Within GLLB-SC, HgTe5Zn4 (Imm2, orthorhombic) is found to have a hole mass (harmonic mean over directions) of 0.171 m_e.
GaIn3N4 (Pm, monoclinic) was studied in GFN1-xTB (tight binding), where its lowest optical phonon at the zone centre (negative if imaginary) equals 67.38 cm⁻¹.
Within r²SCAN, Cd2MgTe4Zn (Cm, monoclinic) is found to have a mean distance from the Te site to its 4 nearest neighbours of 2.783 Å.
Within GGA-PBE, N2VW (Imm2, orthorhombic) (uniaxial strain ε = -1% along [100]) is found to have a density of states within about 0.2 eV of the Fermi level of 0.519 states/eV per atom, a mean Fermi velocity of 3.939 10⁵ m/s, an energy relative to the unstrained cell of 1.858 meV/atom and a uniaxial stress, positive in tension of -6.228 GPa.
CGeSi2 (R3m, rhombohedral) was studied in GGA-PBEsol, where its density of states within about 0.2 eV of the Fermi level equals 0.215 states/eV per atom.
SnGe3O8 (Cmmm) was studied in GGA-PBEsol, where its hole mass (harmonic mean over directions) equals 1.408 m_e.
orthorhombic tridymite (O2Si) (C222_1, orthorhombic) was studied in GGA-PBE, where its lattice constant a equals 5.046 Å, its lattice constant b equals 8.923 Å, its lattice constant c equals 8.381 Å, its density equals 2.115 g/cm³, its mean distance to the nearest neighbour equals 1.620 Å and its shortest distance from Si to another atom equals 1.616 Å. In experiments on it, a = 5.034, b = 8.755, c = 8.212 Å (diffraction, on the paper's own axes) and the density is 2.26 g/cm³ (α-tridymite).
Within GGA-PBEsol, NW (P6_3/mmc, hexagonal) is found to have a volume of 10 Å³/atom. As measured, NW (P-6m2) has a volume of 10.23 Å³/atom (diffraction).
Within r²SCAN, CdTe2Zn (P3m1, trigonal) (ε_biax = -1% in the (0001) plane) is found to have a lattice constant a of 4.415 Å, a lattice constant c of 7.440 Å, a density of 5.725 g/cm³, a mean distance to the nearest neighbour of 2.692 Å, a shortest distance from Te to its first shell of neighbours of 2.649 Å and a longest distance from Te to its first shell of neighbours of 2.822 Å.
Within MACE-MPA-0 (machine-learned potential), BLaPt3 (P6/mmm, hexagonal) (ε_biax = +1.6% in the (0001) plane) is found to have a volume of 17 Å³/atom.
InGaAs2 (Cm) was studied in GGA-PBE, where its lattice constant a equals 13.97 Å, its lattice constant b equals 4.215 Å, its lattice constant c equals 7.328 Å, its density equals 5.223 g/cm³, its mean distance to the nearest neighbour equals 2.538 Å and its β of the conventional cell equals 99.88 °.
A two-dimensional crystal of GeSe was studied in GGA-PBE (remark: doubtful), where its electron affinity equals 3.8 eV.
Within MS2, HfN2Zr (P-6m2, hexagonal) (P-6m2 chemical order, 17% hetero-pairs) (remark: doubtful: it includes the strain energy of another functional's geometry) is found to have an energy of formation of -1.8 eV/atom.
Within GGA-PBEsol, Hf2MoNbO8 (Amm2, orthorhombic) is found to have a net moment of 0.1 μB/atom.
Hf2ZrBC2 (P3m1) (-1% uniaxial strain along [0001]) was studied in PET-OMAD-S (machine-learned potential), where its energy relative to the unstrained cell equals 1.029 meV/atom and its uniaxial stress, positive in tension equals -2.645 GPa.
Within SCAN, monoclinic Cl6K2Sn is found to have a mean electron mass of 0.78 m_e.
Within SCAN, MoN5Ti4 (R-3m, rhombohedral) is found to have a density of states within about 0.2 eV of the Fermi level of 0.401 states/eV per atom.
Within SevenNet-l3i5+D3(BJ) (machine-learned potential), CdLiN (P2_1/c, monoclinic) is found to have a shear modulus (Hill average) of 21.39 GPa, a Young's modulus (Hill average) of 57.28 GPa, a highest zone-centre vibration of the computed cell of 522.8 cm⁻¹, a Poisson's ratio (Hill average) of 0.339, a longitudinal speed of sound in a polycrystal of 3.996 km/s and a transverse speed of sound in a polycrystal of 1.971 km/s.
AsGa2P (Pmn2_1, orthorhombic) was studied in r²SCAN, where its lattice constant a equals 3.929 Å, its lattice constant b equals 7.863 Å, its lattice constant c equals 5.556 Å, its density equals 4.747 g/cm³ and its mean distance to the nearest neighbour equals 2.381 Å.
Within PET-OMat-S+D3(BJ) (machine-learned potential), wurtzite GaSb (P63mc) is found to have a lowest optical phonon at the zone centre (negative if imaginary) of 35.45 cm⁻¹.
ScAl6C2Te2 (Pm) (on the lattice of ScRh6C2Te2) was studied in GGA-PBEsol, where its mean distance to the nearest neighbour equals 2.181 Å and its mean distance from the Al site to its first shell of neighbours equals 2.196 Å.
Within GGA-PBEsol, GaN2OTa (C2/m, monoclinic) is found to have a hole mass (harmonic mean over directions) of 0.721 m_e.
Within GFN1-xTB (tight binding), Ge5Si4Sn (Cm, monoclinic) is found to have a hole mass (harmonic mean over directions) of 0.164 m_e, a shear modulus (Hill average) of 35.65 GPa, a Young's modulus (Hill average) of 92.28 GPa, a Poisson's ratio (Hill average) of 0.294 and a Vickers hardness (empirical estimate) of 5.383 GPa.
CaCrF4 (I4/mcm) (spins ferromagnetic) was studied in HSE, where its theoretical band gap equals 4.4 eV.
Within r2SCAN+rVV10, Cr2OSBr2 (Pmm2) is found to have a lattice constant a of 3.381 Å, a lattice constant b of 4.450 Å, a lattice constant c of 8.060 Å, a density of 4.271 g/cm³ and a mean distance to the nearest neighbour of 2.284 Å.
Within GGA-PBE, O6Pb2TiZr (Amm2, orthorhombic) (+2% [010] uniaxial strain, lateral dimensions fixed) (remark: doubtful) is found to have a hole mass (harmonic mean over directions) of 0.655 m_e.
CsBi2 (Fd-3m) was studied in r2SCAN+D3(BJ), where its bulk modulus equals 33 GPa.
Within PET-OMAD-S (machine-learned potential), Pb5S3Se2 (R-3m, rhombohedral) (ε_biax = +4.5% in the (0001) plane) is found to have an energy relative to the unstrained cell of 17.76 meV/atom and a mean in-plane stress, positive in tension of 2.390 GPa.
Within r2SCAN+D3(BJ), Mo3NbS8 (Pmm2, orthorhombic) (ε_biax = -1.2% in the (010) plane) is found to have a longest distance from S to its first shell of neighbours of 2.440 Å and a strain normal to the (010) plane of 0.413 %.
Within DFT-LDA, Mo3ReS4Te4 (Pm, monoclinic) (remark: doubtful: it includes the strain energy of another functional's geometry) is found to have an energy of formation of -0.6 eV/atom.
Within r²SCAN, Ca6O2PbSn (Fm-3m, cubic) is found to have a theoretical smallest direct gap of 0.151 eV.
Within GGA-PBE, GeSc2SeTe3 (Imm2, orthorhombic) (at a pressure of 1 GPa) is found to have a volume of 28 Å³/atom.